First-principles data

monoclinic ZrWN$_{2}$O$_{2}$ (Cm)
functional: r2SCAN
remark: doubtful: it includes the strain energy of another functional's geometry
ΔH$_{f}$: -1.89 eV atom⁻¹

hexagonal Nb$_{2}$CO (P$\bar{6}$m2), +3% shear strain between [11-20] and [1-100]
functional: CHGNet 0.3.0 (machine-learned potential)
E(ε) − E(0): 1.692 meV atom⁻¹
τ$_{shear}$: 1.430 GPa

tetragonal ordered Mg$_{0.25}$Cd$_{0.5}$Zn$_{0.25}$Se (I$\bar{4}$), +1.2% biaxial strain in the (001) plane
functional: PET-OMat-S (machine-learned potential)
E(ε) − E(0): 1.261 meV atom⁻¹
mean in-plane normal stress in the tension-positive convention: 0.605 GPa

orthorhombic GeO (Cmce)
functional: r2SCAN
m$_{h}$* (harmonic average over directions): 0.971 m0

rhombohedral BiFe$_{2}$AlO$_{6}$ (R3)
functional: SCAN
calculated bandgap energy: 1.27 eV

tetragonal TiTaMo$_{6}$ (P4/mmm)
functional: EAM (force field)
second-order elastic constant C$_{44}$: 106.0 GPa
Poisson's ratio from the Hill-averaged bulk and shear moduli: 0.303
longitudinal wave velocity of the polycrystalline aggregate: 5.992 km s⁻¹
transverse elastic wave velocity in the polycrystal: 3.185 km s⁻¹
Debye temperature derived from elastic moduli: 420.2 K

trigonal ZrSiC$_{2}$ (P3m1), -2% biaxial strain in the (0001) plane
functional: LDA
E(ε) − E(0): 11.15 meV atom⁻¹
mean in-plane normal stress in the tension-positive convention: -7.205 GPa

tetragonal InPS$_{4}$ (I$\bar{4}$)
functional: PET-OMAD-S (machine-learned potential)
bulk modulus K: 19 GPa

orthorhombic ordered Cd$_{0.5}$Hg$_{0.5}$Se$_{0.25}$S$_{0.25}$Te$_{0.5}$ (Pmm2), -2.25% biaxial strain in the (010) plane
functional: PET-MAD-S 1.6 (machine-learned potential)
E(ε) − E(0): 7.082 meV atom⁻¹
mean in-plane normal stress in the tension-positive convention: -1.581 GPa

Ti4C3N (Pm-3m)
functional: PBE
volume per atom: 10.0 Å3/atom

anatase-type ZrO$_{2}$
functional: PBEsol
crystallographic density D$_{x}$: 4.810 g/cm³
mean nearest-neighbor separation: 2.064 Å
a-axis length: 3.996 Å
c lattice constant: 10.66 Å
mean distance between the zirconium site and the 6 closest atoms: 2.091 Å
observed: ZrO2 (monoclinic, P21/c): density 5.89 g/cm³ (298 K)

CdSn$_{3}$O$_{4}$, atomically thin sheet
functional: PW91
remark: doubtful
EA: 2.77 eV

Ga4NPSb2 (R3m)
functional: PET-OMat-S (machine-learned potential)
second-order elastic constant C$_{44}$: 25.79 GPa
Poisson's ratio from the Hill-averaged bulk and shear moduli: 0.405

Si2GeSn (P-4m2), -0.75% biaxial strain in the (001) plane
functional: LDA
E(ε) − E(0): 1.074 meV atom⁻¹
mean in-plane normal stress in the tension-positive convention: -0.953 GPa

orthorhombic Cs$_{2}$Pb$_{2}$F$_{3}$Br$_{3}$ (Pmm2)
functional: revPBE
remark: doubtful
average electron effective mass: 0.64 m0

rock-salt HfC
functional: LDA (VWN)
density of electronic states g(E) within roughly 0.2 eV on either side of the Fermi level: 0.147 states/eV per atom

Ti2TaNbRu4 (P4/mmm), +2% uniaxial strain along [110]
functional: r2SCAN
remark: doubtful
density of electronic states g(E) within roughly 0.2 eV on either side of the Fermi level: 0.765 states/eV per atom

cubic Li$_{3}$Ga (Fm$\bar{3}$m)
functional: PW91
density of electronic states g(E) within roughly 0.2 eV on either side of the Fermi level: 0.400 states/eV per atom

rhombohedral ordered Ga$_{0.5}$Al$_{0.5}$Sb (R3m), -2.4% biaxial strain in the (0001) plane
functional: PET-OMAD-S (machine-learned potential)
lowest optical-branch frequency at the BZ center (negative for an imaginary mode): 42.92 cm⁻¹

monoclinic SnMgO$_{2}$ (P2$_{1}$/m), -1% biaxial strain in the (001) plane
functional: PBE0@PBE
calculated min. direct gap: 3.796 eV

1T-HfS$_{2}$ (P$\bar{3}$m1), -1% biaxial strain in the (0001) plane
functional: LDA
calculated min. direct gap: 1.488 eV

tetragonal InAlO$_{3}$ (I4/mcm)
functional: r2SCAN
a-axis length: 5.249 Å
c lattice constant: 7.163 Å
crystallographic density D$_{x}$: 6.387 g/cm³
mean nearest-neighbor separation: 1.934 Å

L12 Ni3Mn (Pm-3m)
functional: PET-OMat-S (machine-learned potential)
volume per atom: 11.2 Å3/atom
observed: volume 11.60 Å³/atom (diffraction)

monoclinic Li$_{4}$Au$_{3}$Cu$_{3}$Ge$_{2}$ (Cm), +1.2% biaxial strain in the (010) plane
functional: PBE
distance from Ge to its farthest first-shell neighbor: 2.636 Å
ε$_{⊥}$ (normal to the (010) plane): -0.907 %